Ti₂GaC in No. 160, -2% uniaxial strain along [1-100]
functional: HSE06 hybrid DFT
density of states within about 0.2 eV of the Fermi level: 0.222 states/eV per atom
mean Fermi velocity: 6.005 10⁵ m/s
energy relative to the unstrained cell: 5.429 meV/atom
uniaxial stress, positive in tension: -6.545 GPa

ordered inverse spinel Zn₂TiO₄
functional: HSE06 hybrid DFT
density: 5.293 g/cm³
mean distance to the nearest neighbour: 1.951 Å
lattice constant a: 6.014 Å
lattice constant c: 8.418 Å
mean distance from the Zn site to its first shell of neighbours: 2.065 Å
expt.: a = 5.993, c = 8.427 Å (powder); Zn2TiO4 (spinel, Fd-3m): density = 5.12 g/cm³